DFT results

According to r2SCAN+rVV10, Cd2ClP in P-4m2 has a magnetic moment per atom of 0.00 μB/atom.

At the r2SCAN meta-GGA level, NaO3Ru in R-3 shows a B_0 of 89 GPa.

At the HSE06 hybrid DFT level, Al2GeTe in I-42d shows a calculated smallest direct gap of 1.61 eV.

At the r2SCAN+rVV10 level, an AsGe2In(100) slab in I-42d shows a WF of 4.53 eV.

At the r2SCAN+U level, Li4Mn8Fe3AlO16 in P-4m2 shows a ρ of 3.94 g/cm^3 and an energy above the convex hull of competing phases of 27 meV/atom.

According to r2SCAN meta-GGA, O6Rh3Sc in P-3m1 has a magnetic moment per atom of 0.00 μB/atom.

According to r2SCAN meta-GGA, a BeFe3RuSiV2(010) slab in Pmm2 (non-spin-polarized) has a surface energy of 3.17 J/m^2.

At the r2SCAN meta-GGA level, AlC2Cr2Nb in P63/mmc shows a magnetic moment per atom of 0.64 μB/atom.

According to r2SCAN meta-GGA, P2Rh3SSc3 in P-62m has an enthalpy of formation of -1.34 eV per atom.

According to HSE06 hybrid DFT, LiNO2Y2 in R3m has a calculated bandgap energy of 3.60 eV.

According to r2SCAN+rVV10, S7W3 in Pmmn has a cell volume per atom of 21.4 Å3/atom.

At the r2SCAN meta-GGA level, Ca5Ge6O28SiTeZr3 in Pm shows a cell volume per atom of 10.8 Å3/atom.

At the r2SCAN meta-GGA level, BaFe2O4 in I41/a shows a B_0 of 112 GPa.

Experimentally, MgSc2S4 (Fd-3m) has a band gap of 3.0 eV (powder, 300 K, optical). At the r2SCAN meta-GGA level, MgSc2S4 in C2/m shows a calculated smallest direct gap of 2.21 eV.

According to r2SCAN meta-GGA, Ba3MoS6 in P-1 has a magnetic moment per atom of 0.00 μB/atom.

At the r2SCAN meta-GGA level, Al4GeHfSb in Pm shows an enthalpy of formation of -0.02 eV per atom.

According to r2SCAN+rVV10, Mo2Se5Sn in P21/c has a ρ of 6.44 g/cm^3, an energy above the convex hull of competing phases of 20 meV/atom and an E_coh per atom of 4.29 eV per atom.

At the r2SCAN meta-GGA level, ReSiW2 in P42/mmc shows an enthalpy of formation of 0.01 eV per atom.

At the r2SCAN meta-GGA level, InN5Ti4 in C2/m shows a magnetic moment per atom of 0.00 μB/atom.

In the lab, AlO4P (P3121) shows a volume of 12.89 Å³/atom (diffraction). According to r2SCAN meta-GGA, AlO4P in P-4m2 has a cell volume per atom of 10.4 Å3/atom.

At the PET-MAD, harmonic, on a structure that the potential relaxed and DFT didn't level, InNO4Sr in P-1 shows a minimum optical mode frequency at Γ from a machine-learning force field (MLFF, imaginary modes negative) of 32 cm-1, a highest Γ-point phonon frequency without LO-TO splitting (machine-learning potential) of 1388 cm-1, a minimum phonon frequency over cell-doubling q-points with a machine-learned interatomic potential (negative values denote imaginary frequencies) of 20 cm-1, a frequency of the most unstable phonon mode with a machine-learned interatomic potential (negative, or 0 if all modes are stable) of 0 cm-1, a maximum phonon frequency (machine-learning potential) of 1393 cm-1 and a MLIP-predicted mean phonon wavenumber of 374 cm-1.

According to r2SCAN+rVV10, MgO5SiTe in P-1 has a cell volume per atom of 12.6 Å3/atom.

At the r2SCAN+rVV10 level, Ru3P4 in Pnma shows a ρ of 6.99 g/cm^3, an energy above the convex hull of competing phases of 107 meV/atom, an E_coh per atom of 5.45 eV per atom and a density of states at the Fermi level of 0.30 per eV per atom.

According to DFT (PBEsol), NaSr11Ti8V4N24 in P4mm has an enthalpy of formation of -1.35 eV per atom.

According to r2SCAN meta-GGA, ScSi2O6 in P-1 has an enthalpy of formation of -3.07 eV per atom.

According to r2SCAN+rVV10, CoScVS4 in Cm has a ρ of 3.86 g/cm^3, an energy above the convex hull of competing phases of 72 meV/atom and an E_coh per atom of 5.10 eV per atom.

According to r2SCAN+rVV10, Ir2Pd2S5 in P1 has a cell volume per atom of 16.5 Å3/atom.

At the G₀W₀@r2SCAN (with r2SCAN's spin-orbit coupling added) level, GeSr4Te2 in I-42d shows a smallest direct bandgap in single-shot GW (G₀W₀) with spin–orbit effects of 1.74 eV and a calculated E_g,dir − E_g (G0W0+SOC) of 0.02 eV.

According to r2SCAN with spin-orbit coupling, SnGe in P21/m has a momentum-space distance between the Weyl points closest to the Fermi energy, calculated with r2SCAN of 0.00 Å⁻¹.

According to r2SCAN meta-GGA, GaHfN in P3m1 has a ρ of 10.43 g/cm^3, an energy above the convex hull of competing phases of 361 meV/atom, an E_coh per atom of 5.58 eV per atom and a density of states at the Fermi level of 0.30 per eV per atom.

According to r2SCAN meta-GGA, a Cr2Si2Th(110) slab in I4/mmm has a surface energy of 1.90 J/m^2.

At the r2SCAN meta-GGA level, Ca2RhSi in P4/nmm shows a ρ of 2.80 g/cm^3, an energy above the convex hull of competing phases of 186 meV/atom, an E_coh per atom of 4.09 eV per atom and a density of states at the Fermi level of 0.50 per eV per atom.